Crystal & Space group & Case & Method & Result & observed \\
\hline
3R-InAgO2 & - & - & DFT (r2SCAN) & calculated minimum vertical band gap 1.488 eV & smallest direct gap = 3.0 eV (3-layer polytype, powder, diffuse reflectance) \\
Ag2HfSSe2 & C2/m, monoclinic & - & OFR2 & formation energy -0.8 eV per atom & - \\
CrNi3S4 & P-43m, cubic & - & DFT (PBEsol) & lattice parameter a 5.127 Å; density 4.389 g/cm^3; ⟨d_NN⟩ 2.161 Å & - \\
Rb4NaLiB2P4 & Cm & - & DFT (PBEsol) & atomic volume 27 Å^3/atom & - \\
NbSn2S2Se4 & P3m1, trigonal & (0001) biaxial strain, ε = +2.4% & rev-vdW-DF2 & calculated band gap E_g 0.0 eV & - \\
Te3As4 & R-3m & +1.2% biaxial strain in the (0001) plane & SCAN+rVV10 & calculated band gap E_g 0.0 eV & - \\
TlTiSe2 & C2/c, monoclinic & - & DFT (r2SCAN) & net magnetic moment μ 0.2 μB per atom & - \\
InGa5P6 & Pmm2, orthorhombic & - & DFT-LDA & hole effective mass (harmonic mean over directions) 0.223 m0 & - \\